monoclinic Tl₂InN₃O₆ in No. 5
functional: rSCAN
volume: 16.0 Å³/atom

monoclinic Ga₃AlPN₂As in No. 6
functional: LDA
volume: 15.5 Å³/atom

orthorhombic Ca₄AuSnN₂ in No. 38
functional: r²SCAN
volume: 21.0 Å³/atom

triclinic Mg₃CdAsSe₂I in No. 1
functional: r²SCAN
volume: 29.2 Å³/atom

rhombohedral Pd₆Ga₈Al in No. 148
functional: PBEsol
volume: 16.0 Å³/atom

orthorhombic TaW₃Nb in No. 42
functional: r²SCAN
volume: 16.6 Å³/atom

monoclinic Zn₂Ge₂AsSb₃ in No. 5
functional: PBEsol
volume: 26.6 Å³/atom

rhombohedral cadmium sulfide in No. 160
functional: Stillinger-Weber (force field)
volume: 24.8 Å³/atom
observed: CdS (F-43m): volume 24.81 Å³/atom (diffraction)

rhombohedral Mn₃Fe₅ in No. 166
functional: PET-OMat-S (machine-learned potential)
remark: not the ground state
volume: 10.9 Å³/atom

rhombohedral Pd₂Te₃ in No. 166
functional: PBEsol
volume: 23.1 Å³/atom

orthorhombic Sc₄CS₃ in No. 65
functional: HSE06
volume: 16.4 Å³/atom

orthorhombic Y₂FeIrGa₄ in No. 38
functional: r²SCAN
remark: not the ground state
volume: 18.0 Å³/atom

hexagonal HfMn₅O₆ in No. 174
functional: HSE03
remark: not the ground state
volume: 12.0 Å³/atom

Ta2WAl in P4/mmm
functional: PET-MAD-S 1.6 (machine-learned potential)
volume: 16.7 Å³/atom

triclinic Pt₂Cu₁₃ in No. 2
functional: PBEsol
volume: 11.9 Å³/atom

Ta4SeS7 in R3m
functional: rVV10
volume: 20.8 Å³/atom

monoclinic Co₃CuAl₃ in No. 8
functional: MACE-MPA-0 (machine-learned potential)
volume: 12.7 Å³/atom

orthorhombic Cs₂RbTaS₂Se₂ in No. 42
functional: MACE-MPA-0 (machine-learned potential)
volume: 38.6 Å³/atom

cubic LaScGa₂ in No. 225
functional: PBEsol
volume: 22.0 Å³/atom

trigonal Nb₁₀Ge₇ in No. 162
functional: r²SCAN
volume: 16.7 Å³/atom

hexagonal RbVBr₃ in No. 194
functional: PBEsol
volume: 29.4 Å³/atom
observed: volume 29.85 Å³/atom (diffraction)

monoclinic CaYCuTe₃ in No. 11
functional: PET-OMAD-S+D3(BJ) (machine-learned potential)
volume: 26.5 Å³/atom

orthorhombic MgZnHg₂STe₃ in No. 38
functional: PBEsol
volume: 30.0 Å³/atom

Sr3Cu2Sn4 in C2/m
functional: PBEsol
volume: 27.9 Å³/atom

tetragonal Ti₂TaIr in No. 123
functional: PBEsol
volume: 15.6 Å³/atom

monoclinic Rb₂TeO₂F₄ in No. 12
functional: PBEsol
volume: 17.1 Å³/atom

La2SSe2 in Cmcm
functional: r²SCAN
volume: 28.8 Å³/atom

AuHS in Aem2
functional: HSE06+D3
volume: 18.6 Å³/atom

orthorhombic Hf₂MoC₂N in No. 44
functional: MACE-MPA-0 (machine-learned potential)
volume: 11.7 Å³/atom

NaCl-type cerium monoxide
functional: SevenNet-l3i5 (machine-learned potential)
volume: 15.5 Å³/atom

Pd8Al in I4/mmm
functional: MEAM (force field)
volume: 14.3 Å³/atom

pyrite-type cadmium peroxide
functional: MACE-MPA-0 (machine-learned potential)
volume: 13.0 Å³/atom